DFT results

BSbSc3 (No. 221) by r2SCAN => volume 19.8 Å³ per atom
F2IK3 (No. 164) by r2SCAN => volume 25.6 Å³ per atom
C2ILa2 (No. 2) by r2SCAN => volume 24.3 Å³ per atom
As4Ge3 (No. 215) by r2SCAN+rVV10 => volume 22.9 Å³ per atom
LaPtH3 (Cmcm) by r2SCAN+rVV10 => volume 11.8 Å³ per atom
Li-Y-Pb compound LiY2Pb6 (No. 225) by r2SCAN => volume 27.7 Å³ per atom
Re3SnAs6 (rhenium tin arsenide) (No. 166) by r2SCAN+rVV10 => volume 17.4 Å³ per atom
AcCuPb (P63/mmc) by r2SCAN => volume 28.2 Å³ per atom
AgAlCl4 (silver aluminum chloride) (No. 31) by r2SCAN => volume 25.8 Å³ per atom
ScSeI (Pmmn) by vdW-DF-cx => volume 30.0 Å³ per atom
LuIrH3 (lutetium iridium hydride) (No. 221) by PBE => volume 9.7 Å³ per atom
CaLa3P2Te2 (No. 166) by r2SCAN => volume 30.4 Å³ per atom
Ca7Mg6Si14 (P6/mmm) by r2SCAN => volume 22.4 Å³ per atom
BClZr (No. 164) by optB86b-vdW => volume 15.5 Å³ per atom
tetragonal zircon BiVO4 (I41/amd) by r2SCAN+rVV10 => volume 14.2 Å³ per atom [measured: volume = 14.63 Å³/atom (diffraction)]
AgPt2Se3 (silver platinum selenide) (No. 164) by r2SCAN+rVV10 => volume 20.3 Å³ per atom